## GeSe in P63mc
HSE06 results
calculated minimum vertical band gap: 1.647 eV
measured: GeSe (orthorhombic layered, Pnma): smallest direct gap = 1.21 eV (300 K, photoreflectance)

## C6H16ClN in P31c, trigonal, at 0.5 GPa
r2SCAN+D3(BJ) results
ΔV/V: -3.453 %

## Hf3ZrBi2As2 in P3m1
r²SCAN results
a: 3.948 angstrom
unit-cell edge length c: 13.39 angstrom
density ρ: 10.98 g cm⁻³
mean nearest-neighbour distance: 2.747 angstrom

## half-Heusler ZrPtPb
r²SCAN results
conduction-band effective mass: 0.80 m_e

## InGaAl4As4P2 in Cm, monoclinic
PBEsol results
strong optical absorption onset E_onset at 10 μm⁻¹: 2.439 eV
reflectance at 589 nm: 34.74 %
index of refraction n for 589 nm light: 3.860
Im(ñ) at 589 nm: 0.203
index of refraction n for 193 nm light: 1.136
Im(ñ) at 193 nm: 2.579

## wolframite-type GaNbO4
MACE-MPA-0 (machine-learned potential) results
enthalpy of formation: -2.42 eV per atom

## awaruite (Ni3Fe), +4.5% biaxial strain in the (111) plane
r²SCAN results
calculated VBM–CBM gap: 0.00 eV

## Mg8SeTe7 in Pmm2
PET-OMat-S+D3(BJ) (machine-learned potential) results
remark: without LO-TO splitting
highest-frequency Γ mode without LO–TO splitting: 295 1/cm

## AgInGa5 in P4/mmm, tetragonal, +2.4% biaxial strain in the (110) plane
HSE06 results
density of electronic states g(E) within roughly 0.2 eV on either side of the Fermi level: 0.262 states/eV per atom
average in-plane stress (tensile positive): 1.483 GPa

## Ti3Ni2AgAl15 in Cm, monoclinic
HSE06 results
volume per atom: 15.7 Å^3/atom

## TiWPtCu in Pm, monoclinic
PBEsol results
density of electronic states g(E) within roughly 0.2 eV on either side of the Fermi level: 0.645 states/eV per atom

## BaLuP2O8 in P-3m1, trigonal
MACE-MPA-0 (machine-learned potential) results
enthalpy of formation: -2.91 eV per atom

## CaMg3Ge8O20 in Pm, monoclinic
rigid-ion Morse (force field) results
volume per atom: 10.6 Å^3/atom

## HfV2SiC4 in P3m1, trigonal, at 4 GPa
r²SCAN results
a: 3.303 angstrom
unit-cell edge length c: 10.03 angstrom
density ρ: 6.247 g cm⁻³
mean nearest-neighbour distance: 1.928 angstrom
shortest center-to-vertex distance in the Si coordination polyhedron: 1.829 angstrom
maximum first-shell Si–neighbour separation r_max: 1.985 angstrom

## Cu2InAlO4 in P2/m, -1% biaxial strain in the (100) plane
r²SCAN results
maximum first-shell O–neighbour separation r_max: 2.189 angstrom
ε⊥ (normal to the (100) plane): 1.043 %

## SrEuAg4Sn4 in P4mm, tetragonal
PBEsol results
remark: doubtful
density of electronic states g(E) within roughly 0.2 eV on either side of the Fermi level: 0.946 states/eV per atom

## MgMn2SnO6 in R3
r²SCAN results
net magnetization: 0.80 μ_B/atom

## C8H8N2S2 in C2/c, at 3 GPa
GW (G0W0@PBEsol) results
calculated VBM–CBM gap: 2.14 eV

## Sb2GaP2As in Imm2, orthorhombic
r²SCAN results
enthalpy of formation: 0.19 eV per atom

## EuNiSn3 in I4mm, tetragonal
r²SCAN results
calculated VBM–CBM gap: 0.00 eV

## Ta7Pt6 in R-3m, rhombohedral
vdW-DF3-opt1 results
volume per atom: 16.6 Å^3/atom

## Cu4Zn5 in I4/mmm, tetragonal, +1% biaxial strain in the (001) plane
PET-MAD-S 1.6 (machine-learned potential) results
remark: doubtful: it relaxed to a cell whose proportions differ from the given one's by over 8%
strain energy per atom: 0.504 meV per atom
average in-plane stress (tensile positive): 0.551 GPa

## NbCo2NiSi5 in P3m1, trigonal, +1.5% uniaxial strain along [1-100]
GFN1-xTB (tight binding) results
volume per atom: 14.6 Å^3/atom

## EuCo4P3 in P4/mmm, tetragonal, on the lattice of EuCu4P3
optPBE-vdW results
net magnetization: 1.01 μ_B/atom

## FePd2Zn in I4/mmm, tetragonal, spins parallel
PBEsol results
a: 3.928 angstrom
unit-cell edge length c: 7.024 angstrom
density ρ: 10.24 g cm⁻³
mean nearest-neighbour distance: 2.635 angstrom

## BaPd2S4 in P21/m, +1.6% biaxial strain in the (001) plane
r²SCAN results
strain energy per atom: 2.603 meV per atom
average in-plane stress (tensile positive): 1.214 GPa

## hanawaltite (Hg7O3Cl2), -1% biaxial strain in the (001) plane
r²SCAN results
volume per atom: 22.7 Å^3/atom
measured: unstrained Hg7O3Cl2 (Pbcm): volume = 22.02 Å³/atom (diffraction)

## Ir4ZnGa3 in R-3m
r²SCAN results
density ρ: 15.80 g cm⁻³
mean nearest-neighbour distance: 2.587 angstrom
a: 4.263 angstrom
unit-cell edge length c: 20.90 angstrom
average Ir-site bond length (first coordination sphere): 2.716 angstrom

## Fe5B2Pb in I4/mcm, tetragonal
PBEsol results
density ρ: 9.064 g cm⁻³
mean nearest-neighbour distance: 2.113 angstrom
a: 5.383 angstrom
unit-cell edge length c: 12.85 angstrom
mean distance between the lead site and the 10 closest atoms: 2.814 angstrom

## Hf4SnS3Se7 in P3m1, trigonal, -1.6% uniaxial strain along [1-100]
HSE06+D3 results
calculated minimum vertical band gap: 1.762 eV
strain energy per atom: 2.528 meV per atom
stress along the uniaxial loading direction (positive for tension): -1.969 GPa

## SiC in P-4m2, tetragonal
MS-B86bl results
enthalpy of formation: 0.57 eV per atom
measured: SiC (β, cubic, F-43m): formation enthalpy = -65.3 kJ/mol, or -0.338 eV/atom (298 K)

## Pd2AuTe6 in P-31m, trigonal, -2.4% biaxial strain in the (0001) plane
r²SCAN results
a: 6.960 angstrom
unit-cell edge length c: 5.335 angstrom
density ρ: 8.721 g cm⁻³
mean nearest-neighbour distance: 2.721 angstrom
shortest center-to-vertex distance in the Au coordination polyhedron: 2.803 angstrom
maximum first-shell Au–neighbour separation r_max: 2.803 angstrom